[DFT (PBEsol)] NbSi4V2W (Pmm2) (remark: without LO-TO splitting): ω_max(Γ) = 443 cm^-1
[DFT (r2SCAN)] IrNaSe2 (R3m): mean atomic volume = 20.9 Å³/atom
[r²SCAN+rVV10] YCo2Sn (Fm-3m): mean atomic volume = 16.3 Å³/atom
[DFT (r2SCAN)] GeLaNaO4 (P4/nmm) (remark: doubtful: two programs disagree under PBEsol): unit-cell parameter c = 13.81 Å
[DFT (r2SCAN)] Ca2PdAu (Fm-3m), -0.5% biaxial strain in the (110) plane: lowest optical-branch frequency at the BZ center (negative for an imaginary mode) = 54.08 cm^-1
[SevenNet-l3i5 (machine-learned potential)] Cl4K2S (I4/mmm): compression modulus = 10 GPa
[hybrid DFT (HSE06)] Be2Zn3Se5 (R3m): enthalpy of formation = -0.85 eV atom⁻¹
[r²SCAN+SOC] BHf4N3 (Pm-3m): enthalpy of formation = -1.66 eV atom⁻¹
[DFT (r2SCAN)] CGaMn3 (Pm-3m): density of states within about 0.4 eV of the Fermi energy = 0.490 states/eV per atom, spin polarization near the Fermi level = -32.70 %, largest normal-mode wavenumber at the simulation cell's Brillouin-zone center = 660.9 cm^-1, highest spin magnetic moment among all atomic sites = 3.145 μ_B [experimental value: ordered moment = 1.8 μB (for Mn, neutron diffraction)]
[r²SCAN+D3(BJ)-ATM] anti-K2NiF4-type Bi2Ca4O, +4.5% shear strain between [100] and [001] (remark: without LO-TO splitting): ω_max(Γ) = 328 cm^-1
[MACE-MPA-0 (machine-learned potential)] Co3Si2 (R-3m): lowest optical-branch frequency at the BZ center (negative for an imaginary mode) = 70.67 cm^-1
[rVV10] AlCrS3 (Cmc21), on the lattice of CrAlSe3: magnetization M = 0.60 Bohr magnetons per atom
[DFT (PBEsol)] HfN6Ti4V (P4/mmm): lowest optical-branch frequency at the BZ center (negative for an imaginary mode) = 104.7 cm^-1
[DFT (r2SCAN)] Se2Ti (P63mc): density of states within about 0.2 eV of the Fermi energy = 0.267 states/eV per atom
[DFT (PBEsol)] Ba2CaAl (P4/mmm): θ_D from the mean sound velocity = 170.6 K
[GFN1-xTB (tight binding)] Mo2S6Se2VW (P1) (remark: doubtful: it relaxed to a cell whose proportions differ from the given one's by over 8%): mean atomic volume = 16.7 Å³/atom